Computed values

According to PBEsol, Sc4Au4Cu3Ag (I4mm) has a density of states within about 0.4 eV of the Fermi level of 0.360 states/eV per atom, a shear modulus (Hill average) of 48.58 GPa, a Young's modulus (Hill average) of 129.2 GPa, a highest zone-centre vibration of the computed cell of 259.0 cm⁻¹, an energy of mixing from ScAuAg and ScAuCu in the P4/mmm structure of 8.822 meV/atom and a Poisson's ratio (Hill average) of 0.329. According to HSE06, Ca2Rh3As (R-3m) has a volume of 17 Å³/atom. According to vdW-DF-cx, CaZnSn (P4/nmm) has a density of states within about 0.2 eV of the Fermi level of 0.217 states/eV per atom. According to PBEsol, NaCdP (P63/mmc) has a computed band gap of 0.3 eV. According to HISS, YCuSn (P63mc) (cell parameters taken from ZrCuSn) has a lowest optical phonon at the zone centre (negative if imaginary) of 126.8 cm⁻¹. At the DD-r2SCANH level, CdBeSSe (Pmn21) ((001) biaxial strain, ε∥ = +2.4%, ε⊥ = 0) shows a computed band gap of 3.4 eV. At the HSE06 level, Ni2GaSi (P63/mmc) (on the lattice of Ni2GaAl) shows a density of states within about 0.2 eV of the Fermi level of 0.220 states/eV per atom. At the r2SCAN+rVV10 level, NbFeNiSi2 (I-4m2) shows a volume of 13 Å³/atom. Measurements on BeSe (F-43m) find a highest zone-centre phonon of 501 cm⁻¹ (film, Raman scattering). At the r2SCAN level, zinc-blende BeSe (F-43m) (-0.5% biaxial strain in the (001) plane) (remark: without LO-TO splitting) shows a highest zone-center phonon frequency of 501 cm-1. According to rev-vdW-DF2, full-Heusler LiRh2Si has a lowest optical phonon at the zone centre (negative if imaginary) of 220.5 cm⁻¹. According to HSE06, ordered LiNbSe1.5S0.5 (P3m1) ([11-20] axis strained uniaxially by +1.5%) has a computed band gap of 1.0 eV. At the HSE06 level, TaV3Zn2C2 (P3m1) shows a volume of 12 Å³/atom. According to HSE06, Li2HgSiSe2Te2 (Fmm2) (shear strain of +2.4% between the [010] and [100] directions) has a computed band gap of 1.4 eV. According to PBEsol, Mn3W3Si2 (R32) has a longitudinal speed of sound in a polycrystal of 6.002 km/s, a transverse speed of sound in a polycrystal of 3.170 km/s and an elastic Debye temperature of 452.1 K. At the HSE06 level, Ca4Fe (Pm-3m) shows a lowest optical phonon at the zone centre (negative if imaginary) of 49.47 cm⁻¹. At the r2SCAN level, Y3GeTe2 (P-3m1) shows a phonon-limited resistivity at 300 K of 30 μΩ cm. According to r2SCAN, ordered Ba0.25Sr0.5Ca0.25S (P2/m) has a volume of 28 Å³/atom. According to N12, Ge2TeS2 (Cc) has a computed band gap of 1.5 eV. According to r2SCAN, WAlO4 (C2/m) has a formation energy of -2.7 eV/atom. According to MACE-MPA-0 (machine-learned potential), BaSnPbO3 (Cc) has a volume of 23 Å³/atom. According to r2SCAN, LiGeP (P3m1) has a mean electron effective mass of 0.39 m_e. At the r2SCAN level, MgSnP2O8 (C2/m) (remark: without LO-TO splitting) shows a highest zone-center phonon frequency of 1245 cm-1. At the HSE06 level, Ni3PdSi8 (Pm-3m) shows a formation energy of -0.3 eV/atom. According to GLLB-SC, spinel zinc gallate (pressure: 6 GPa) has a computed band gap of 4.9 eV.